First-principles data

orthorhombic GeS (Pnma)
functional: PBE0@PBE
computed minimum direct energy gap: 2.518 eV
measured: smallest direct gap = 1.6 eV (single crystal, room-temperature absorption)

Ti2N2ClBr (R3m, rhombohedral), freestanding sheet, 1L
functional: rSCAN
computed minimum direct energy gap: 1.721 eV

(100)-oriented theta-Al2O3 surface, 11.6-Å-thick slab
functional: WC
computed minimum direct energy gap: 4.334 eV
measured: bulk Al2O3 (hR10, R-3c): band gap = 8.7 eV (ceramic, >99% purity)

SrCaSi (Pnma), (010) surface, 7.3 Å film
functional: DFT (PBEsol)
remark: doubtful: the gap is so narrow that the bands may be crossed or inverted
computed minimum direct energy gap: 0.161 eV

α-V2O5 (Pmmn), (010) surface, 5.8 Å film
functional: DFT (PBEsol)
computed minimum direct energy gap: 1.926 eV
measured: bulk V2O5 (Pmmn): smallest direct gap = 2.3 eV (powder, diffuse reflectance)

CdZnS2 (P3m1), (11-20) surface, 3.9 Å film
functional: DFT (PBEsol)
computed minimum direct energy gap: 2.651 eV

(11-20)-oriented HgGeSb2 surface (R3m, rhombohedral), 4.5-Å-thick slab
functional: r2SCAN meta-GGA
computed minimum direct energy gap: 0.641 eV

(001)-oriented AlN surface (Fm-3m, cubic), 22.2-Å-thick slab
functional: HSE06+D3(BJ)
computed minimum direct energy gap: 4.260 eV
measured: AlN (F-43m): smallest direct gap = 5.93 eV (film, spectroscopic ellipsometry)